First-principles data

With PBEsol, we obtain for tetragonal LiNaO (P4/nmm) (remark: without LO-TO splitting) an ω$_{max}$(Γ) of 589 cm-1.

Calculations on Tl3Al (P-6m2) (at 0.5 GPa) with PW91 yield a mean Fermi velocity ⟨v$_F$⟩ of 8.684 10⁵ m/s.

With PET-MAD-S 1.6 (machine-learned potential), we obtain for cubic Zn$_3$P$_2$ (trizinc diphosphide) (Pn$\bar{3}$m) a formation energy of -0.10 eV atom⁻¹. Experiment gives Zn3P2 (P42/nmc) a formation enthalpy of -160 kJ/mol (298 K, thermochemical tables).

With PBE, we obtain for tetragonal HfTiC$_2$ (P4/mmm) an average DOS within approximately ±0.2 eV of the Fermi level of 0.143 states/eV per atom, a G$_{VRH}$ of 184.4 GPa, a VRH Young's modulus of 443.3 GPa, a C$_{11}$ of 491.5 GPa, a C$_{12}$ of 136.6 GPa and a C$_{13}$ of 113.5 GPa.